Calculated properties

At the DFT (PBE) level, NbTaLi₂O₆ (#146) shows a computed energy gap of 3.51 eV.
As measured, unstrained HfSrO3 (cubic perovskite, Pm-3m) has a band gap of 6.1 eV. According to r²SCAN+rVV10, tetragonal perovskite HfSrO₃ (+2.25% uniaxial strain along [100], other dimensions held) has a computed energy gap of 4.43 eV.
According to DFT (PBEsol), Cs₃PBr₆ (#225) has a computed energy gap of 2.54 eV.
At the DFT (PBEsol) level, Al₃NiPt (#156) (-1.5% biaxial strain in the (11-20) plane, other dimensions held) shows a computed energy gap of 0.00 eV.
Measurements on unstrained WO3 (P21/c) find a band gap of 2.76 eV. According to GW (G0W0 from PBEsol), cubic WO₃ (-1.2% uniaxial strain along [111]) has a computed energy gap of 1.15 eV.
According to HSE06 hybrid DFT, GeSi₂O₆ (#5) (-1% biaxial strain in the (001) plane) has a computed energy gap of 6.84 eV.
According to AM05, PbGe₇ (#25) has a computed energy gap of 0.00 eV.
According to AM05, CrMoN2 (P-3m1) (on the lattice of NbMoN2) has a computed energy gap of 0.00 eV.
At the DFT-LDA level, Ag₂TiZn (#225) shows a computed energy gap of 0.00 eV.
At the HSE06@PBE level, a nanosheet of SiP (+2% biaxial strain in its plane) shows a computed energy gap of 2.33 eV.
At the HSE06@PBE level, Zr₂GeSiO₈ (#5) shows a computed energy gap of 6.35 eV.
At the GFN1-xTB (tight binding) level, HfGeSi₄N₈ (#82) (+1% uniaxial strain along [001]) shows a computed energy gap of 2.18 eV.
According to r2SCAN meta-GGA, In₇Te₁₀ (#155) has a computed energy gap of 1.35 eV.
In experiments on unstrained InCuSSe (I-42d), the band gap is 1.25 eV (powder, diffuse reflectance). According to DFT (PBEsol), InCuSSe (#25) (-2.25% uniaxial strain along [100], other dimensions held) has a computed energy gap of 0.00 eV.
At the non-SCC DFTB+LJ (tight binding) level, a nanosheet of MoS₂ shows a computed energy gap of 1.26 eV.
At the HSEsol level, β-MoSi₂ (#180) (+1.6% uniaxial strain along [1-100]) shows a computed energy gap of 0.52 eV.
At the rev-vdW-DF2 level, SnNiS₃ (#160) (+2.25% shear strain between [1-100] and [11-20]) shows a computed energy gap of 0.00 eV.
Experiment gives GaP0.75As0.25 (alloy, F-43m) a band gap of 2.12 eV (300 K, indirect, single-crystal epitaxial film, optical measurement). At the r²SCAN+D3(BJ) level, Ga₄P₃As (#115) shows a computed energy gap of 1.76 eV.
As measured, unstrained CrCl3 (R-3) has an optical gap of 1.76 eV (single crystal, low-temperature absorbance). At the rVV10 level, rhombohedral CrCl₃ (-1.5% uniaxial strain along [11-20]) shows a computed energy gap of 1.70 eV.
At the HSE06 hybrid DFT level, AlInAsSb (#25) shows a computed energy gap of 0.54 eV.
At the LAK level, Ta₃HfO₈ (#65) shows a computed energy gap of 0.00 eV.
In the lab, unstrained MgSiO3 (enstatite, Pbca) shows a band gap of 8.8 eV (300 K, normal-incidence specular reflectance). According to PBEsol0, high-temperature clinoenstatite (MgSiO₃) (-2% uniaxial strain along [001]) has a computed energy gap of 6.95 eV.
At the HSE06 hybrid DFT level, ZnAu₂SiH₈ (#156) shows a computed energy gap of 0.00 eV.
According to DFT (PBEsol), AgMgN (#62) (+1.6% uniaxial strain along [100], other dimensions held) has a computed energy gap of 0.00 eV.